Computed values

crystal & symmetry & system & method & result & experiment \\
\hline
trigonal CsNaCd$_{2}$Sb$_{2}$ & P$\bar{3}$m1, trigonal & - & HSE06 & calculated smallest direct gap 0.356 eV; shear modulus (Hill average) 15.08 GPa; Young's modulus (Hill average) 37.63 GPa; elastic constant C11 68.05 GPa; elastic constant C12 20.96 GPa; elastic constant C13 13.12 GPa & - \\
monoclinic W$_{2}$SeS$_{2}$Te & Cm, monoclinic & under uniaxial strain of +0.5% in the [001] direction & HSE06 & calculated smallest direct gap 0.995 eV & - \\
rhombohedral InAl$_{3}$PSb$_{3}$ & R3m, rhombohedral & in the GaAl$_{3}$PSb$_{3}$ lattice & HSE12s & calculated smallest direct gap 1.151 eV & - \\
LaN & I-43m & - & HSE06 & calculated smallest direct gap 1.538 eV & - \\
trigonal CaZn$_{2}$As$_{2}$ & P$\bar{3}$m1, trigonal & - & HSE06 & calculated smallest direct gap 1.248 eV & - \\
trigonal YSc$_{4}$GaN$_{6}$ & P$\bar{3}$m1, trigonal & - & HSE06 & calculated smallest direct gap 2.193 eV & - \\
rhombohedral Sc$_{2}$CS & R3m, rhombohedral & - & TASK & calculated smallest direct gap 1.236 eV & - \\
dehydroxylated pyrophyllite (Al2Si4O11) & P-1 & +2.25% biaxial strain in the (001) plane, other dimensions held & HSE06+D3(BJ) & calculated smallest direct gap 6.014 eV; energy relative to the unstrained cell 12.83 meV/atom; mean in-plane stress, positive in tension 7.385 GPa & - \\
β-Si$_{3}$N$_{4}$ & P6$_{3}$/m, hexagonal & +1.5% isotropic strain within the (0001) plane & HSE06 & calculated smallest direct gap 6.115 eV & unstrained Si3N4 (cubic spinel, Fd-3m): band gap 4.8 eV (powder, soft X-ray absorption and emission spectroscopy) \\
tetragonal Sr$_{4}$SbTe$_{2}$Cl & I4/mmm, tetragonal & - & HSE12s+SOC & calculated smallest direct gap 1.593 eV & - \\
monoclinic InBr$_{2}$I & C2/m, monoclinic & - & HISS & calculated smallest direct gap 2.386 eV & - \\
cubic ordered Ge$_{0.5}$Si$_{2.5}$N$_{4}$ & F$\bar{4}$3m, cubic & - & GAM & calculated smallest direct gap 3.814 eV & - \\
monoclinic Cd$_{3}$Zn$_{3}$S$_{2}$Te$_{4}$ & Cm, monoclinic & +0.5% isotropic strain within the (001) plane & LC-ωPBE & calculated smallest direct gap 5.922 eV & - \\
tetragonal ordered Si$_{0.125}$Ge$_{0.875}$ & P$\bar{4}$m2, tetragonal & - & HSE06 & calculated smallest direct gap 1.094 eV & - \\
trigonal InGeS$_{3}$ & P$\bar{3}$1m, trigonal & - & HSE06+D3(BJ) & calculated smallest direct gap 2.757 eV; hole mass (harmonic mean over directions) 1.145 m_e & - \\
monoclinic In$_{2}$ZrF$_{6}$ & C2/m, monoclinic & under uniaxial strain of +2% in the [100] direction, other dimensions fixed & HISS & calculated smallest direct gap 4.131 eV & - \\